When substitutional iron on the cobalt site in CoIr$_{2}$Nb [P4/mmm] (1 in 8) is calculated with r2SCAN+rVV10, the electronic density of states near the Fermi level (within about 0.4 eV) is 0.551 states/eV per atom. We ran N12 on substitutional tantalum on the zirconium site (next to 4 Hf, 4 Zn and 4 Zr) in HfZn$_{3}$Zr$_{4}$ [P4/mmm] (1 in 16) (remark: doubtful: the cell may not be fully relaxed) and found that its electronic density of states near the Fermi level (within about 0.4 eV) is 0.845 states/eV per atom. We ran PBEsol+DMFT on the (10-10) surface of FePt2 [P-62m] (6.4 Å film) and found that its maximum PM-phase persistent d-shell moment is 2.988 μB and its instantaneous d-shell moment (maximum over sites) is 3.118 μB. When CoHfMnNb (110) [F$\bar{4}$3m] (4.3 Å film) is calculated with HSE06, the electronic density of states near the Fermi level (within about 0.2 eV) is 0.423 states/eV per atom, the spin polarization P close to the Fermi level is -37.70 % and the maximum site-projected spin moment is 3.758 μB. When cubic barium zirconate [Pm$\bar{3}$m] is calculated with HSE06+BSE, the n$_{BSE}$(589 nm) is 2.225. We ran r2SCAN on substitutional zinc on the boron site in silver metaborate [C2/m] (1 in 8) and found that its a-axis length is 9.973 Å, its cell length b is 4.225 Å, its lattice parameter c is 5.101 Å, its doped-site bond distance d$_{avg}$, averaged over the 4 nearest neighbours is 1.912 Å and its relative change in mean atomic volume is 3.171 %. When Mg$_{2}$PtSr [R3m] is calculated with PBEsol, the electronic density of states near the Fermi level (within about 0.4 eV) is 0.562 states/eV per atom. When Pd$_{4}$Pt$_{5}$ [I4/mmm] is calculated with PBEsol+DMFT, the maximum PM-phase persistent d-shell moment is 0.097 μB, the instantaneous d-shell moment (maximum over sites) is 0.760 μB and the mass enhancement m*/m is 1.073. We ran rSCAN on rock-salt gallium phosphide (001) (10.2 Å film) and found that its electronic density of states near the Fermi level (within about 0.2 eV) is 0.474 states/eV per atom. When substitutional calcium on the indium site (3-fold site) in In$_{3}$Se$_{4}$ [R$\bar{3}$m] (1 in 12) is calculated with TM (remark: doubtful), the electronic density of states near the Fermi level (within about 0.4 eV) is 0.180 states/eV per atom. When NiSi$_{2}$Zr (001) [Cmcm] (7.6 Å film) is calculated with r2SCAN, the E$_{vac}$ − E$_{F}$ is 4.30 eV. We ran PBEsol on BaCa$_{2}$Cu$_{2}$N$_{2}$Sr [Amm2] and found that its volume is 21.6 A^3/atom. We ran EAM (force field) on Ni$_{3}$Ti$_{5}$ [Im$\bar{3}$m] and found that its G$_{H}$ is 34.48 GPa, its Young's modulus E in the Hill approximation is 94.41 GPa, its single-crystal elastic constant C11 is 128.4 GPa, its single-crystal elastic constant C12 is 116.0 GPa, its single-crystal elastic constant C44 is 87.38 GPa and its isotropic Poisson ratio (VRH) is 0.369. When Al$_{2}$Ru$_{3}$Ti (010) [Cmmm] (6.3 Å film) is calculated with PBEsol, the E$_{vac}$ − E$_{F}$ is 4.75 eV. We ran SevenNet-0 (machine-learned potential) on Hf2SiGeO8 [I-4m2] and found that its single-crystal elastic constant C44 is 79.78 GPa, its isotropic Poisson ratio (VRH) is 0.310, its v$_{L}$ (polycrystal) is 6.769 km/s, its v$_{t}$ (polycrystal) is 3.551 km/s and its Debye temperature (elastic) is 525.0 K. We ran r2SCAN on Ca$_{4}$PdPt$_{2}$ [R$\bar{3}$m] and found that its volume is 23.9 A^3/atom. When the (110) surface of In2MnZr2Se6 [C2/m] (10.9 Å film) is calculated with HSE06, the ionisation energy is 5.30 eV. We ran vdW-DF3-opt1 on CaGaNi$_{2}$ (10$\bar{1}$0) [P6$_{3}$/mmc] (10.6 Å film) (remark: doubtful: it includes the strain energy of another functional's geometry) and found that its specific surface energy is 1.74 J/m2. As measured, Bi2Te3 (rhombohedral tetradymite, R-3m) has a band gap of 0.14 eV (film, 10 layers, 300 K, ARPES). When a free-standing 2D crystal of bismuth telluride [R3m] (3 layers) is calculated with HSE06+D3, the calculated E$_{g}$ is 0.90 eV. We ran LDA on a neutral indium vacancy defect (9-fold site) in In$_{5}$Ir [I4/mcm] (24-atom cell, Ir-rich) (remark: doubtful: it includes the strain energy of another functional's geometry) and found that its E$_{f}$ is 0.56 eV. When a free-standing 2D crystal of PtSSe$_{3}$Zr [Cm] (2 layers) is calculated with HSE06+D3, the calculated E$_{g}$ is 0.99 eV. We ran SCAN on MnRu2As [Fm-3m] and found that its electronic density of states near the Fermi level (within about 0.4 eV) is 0.505 states/eV per atom, its spin polarization P close to the Fermi level is 89.08 % and its maximum site-projected spin moment is 3.480 μB. We ran r2SCAN on ThAsS [P4/nmm] and found that its electronic density of states near the Fermi level (within about 0.2 eV) is 0.321 states/eV per atom. When AlNi$_{4}$Pd$_{2}$Ti$_{5}$ [Imm2] is calculated with PBEsol, the calculated E$_{g}$ is 0.00 eV.